Simulation summary

Formula; Symmetry; Case; Theory; Remark; Result; experimental value
In2Te5; I4/m, No. 87; -3% biaxial strain in the (001) plane; optB88-vdW; -; theoretical band gap 0.80 eV; -
TiO2; Pna21, No. 33; -2% uniaxial strain along [010]; PET-OMAD-S (machine-learned potential); -; volume 24.0 Å³ per atom; unstrained TiO2 (P42/mnm): volume = 10.41 Å³/atom (diffraction)
rock-salt MgSe; -; -; PET-OMat-S (machine-learned potential); -; volume 20.9 Å³ per atom; -
K2MnCl4Br2; I4/mmm, No. 139; +1.2% biaxial strain in the (001) plane; HSE06; -; volume 28.7 Å³ per atom; -
In7P2As3Sb2; R3m; -; GFN1-xTB (tight binding); -; volume 29.3 Å³ per atom; -
infinite-layer CaCuO2; -; +1.5% uniaxial strain along [110], other dimensions held; HSE06; without LO-TO splitting; highest zone-center phonon frequency 571 cm⁻¹; CaCuO2 (infinite-layer, P4/mmm): highest zone-centre phonon = 573 cm⁻¹ (film, 300 K, infrared reflectivity)
CsAuCdSe2; Cmme; +1.5% biaxial strain in the (001) plane; RS-DDH; -; theoretical smallest direct gap 3.566 eV; -
K2AgAuTe2; P-6m2, No. 187; -; HSE06; -; "shear modulus (Hill average) 15.21 GPa; Young's modulus (Hill average) 38.46 GPa; elastic constant C11 79.05 GPa; elastic constant C12 37.39 GPa; elastic constant C13 9.07 GPa; elastic constant C33 25.95 GPa"; -
Cu3VSe3Te; R3m, No. 160; on the lattice of Cu3NbSe3Te; DD-RSH-CAM; -; theoretical band gap 1.81 eV; -
zinc-blende CdS; F-43m, No. 216; +2% uniaxial strain along [001]; LDA; -; theoretical smallest direct gap 0.820 eV; unstrained CdS (sphalerite, F-43m): band gap = 2.42 eV (298 K)
Zn6S2TeSe3; P1; +1.5% uniaxial strain along [001], other dimensions held; r2SCAN; without LO-TO splitting; highest zone-center phonon frequency 301 cm⁻¹; -
Ba2Co3IrAs4; C222, No. 21; -; PBEsol; doubtful: it relaxed to a cell whose proportions differ from the given one's by over 8%; "energy of mixing from BaIr2As2 and BaCo2As2 in the I4/mmm structure 0.519 meV/atom; Poisson's ratio (Hill average) 0.277; longitudinal speed of sound in a polycrystal 4.215 km/s; transverse speed of sound in a polycrystal 2.342 km/s; elastic Debye temperature 289.7 K"; BaCo1.5Ir0.5As2 (alloy, I4/mmm): Debye temperature = 297 K (calorimetric, T^3 term of relaxation heat capacity)
BaHfV2O8; P-3m1, No. 164; -; r2SCAN; -; mean electron effective mass 1.21 electron masses; -
Ca3SbIBr2; P4/mmm, No. 123; -; rMS-RPBEl; -; hole mass (harmonic mean over directions) 0.388 m_e; -
La4In3Ga; R-3m, No. 166; -; PBEsol; without LO-TO splitting; highest zone-center phonon frequency 133 cm⁻¹; -
W2SO5; P4mm, No. 99; +1% biaxial strain in the (110) plane; r2SCAN; doubtful: two programs disagree under PBEsol; lowest optical phonon at the zone centre (negative if imaginary) -79.20 cm⁻¹; -
Cu2CdGeTe4; I-42m; -1.6% uniaxial strain along [001]; PBEsol; without LO-TO splitting; highest zone-center phonon frequency 221 cm⁻¹; -
MgGa5; R32; -; optPBE-vdW; -; density of states within about 0.2 eV of the Fermi level 0.376 states/eV per atom; -
Pb5SnTe6; C2/m, No. 12; +2.25% biaxial strain in the (100) plane, other dimensions held; HISS; -; theoretical band gap 1.03 eV; -
Hg7Se6Te; R3m; on the lattice of Cd7Se6Te; r2SCAN; -; lowest optical phonon at the zone centre (negative if imaginary) 11.83 cm⁻¹; -
PdAuAgIn; P42/mmc; -; OFR2; -; density of states within about 0.2 eV of the Fermi level 0.359 states/eV per atom; -
InGaBSb3; Cm; -; PBEsol; -; lowest optical phonon at the zone centre (negative if imaginary) 38.60 cm⁻¹; -
LaPdP; P-6m2, No. 187; -; PET-OMAD-S (machine-learned potential); without LO-TO splitting; highest zone-center phonon frequency 277 cm⁻¹; -
AgCuBi2Se4; I-4, No. 82; at 4 GPa; PBEsol; -; volume 27.0 Å³ per atom; -
MgCdZn2Te4; P3m1, No. 156; -; r2SCAN; -; "density 5.123 g/cm³; mean distance to the nearest neighbour 2.696 Å; lattice constant a 4.447 Å; lattice constant c 14.72 Å; mean distance from the Te site to its 4 nearest neighbours 2.737 Å"; -
Cd3SSe2; I-4m2, No. 119; -; r2SCAN; -; "lattice constant a 4.280 Å; lattice constant c 18.11 Å; density 5.278 g/cm³; mean distance to the nearest neighbour 2.605 Å"; -
ScZr2N2; Immm, No. 71; -; HSE06; doubtful: it includes the strain energy of another functional's geometry; formation energy -1.54 eV per atom; -
Na2AgCuSe2; P-6m2, No. 187; -; HSE06; -; volume 21.8 Å³ per atom; -
AgSnBi; F-43m; -; PBEsol; -; "elastic constant C44 4.37 GPa; Poisson's ratio (Hill average) 0.443; longitudinal speed of sound in a polycrystal 2.885 km/s; transverse speed of sound in a polycrystal 0.925 km/s; elastic Debye temperature 105.2 K"; -
Ta8Au; I4/mmm, No. 139; -; LDA; -; theoretical band gap 0.00 eV; -
WPd3; P63/mmc; -; PBEsol; -; volume 14.6 Å³ per atom; -
InGa2Al2As5; I-4m2; +3% uniaxial strain along [110]; r2SCAN; -; theoretical band gap 0.94 eV; -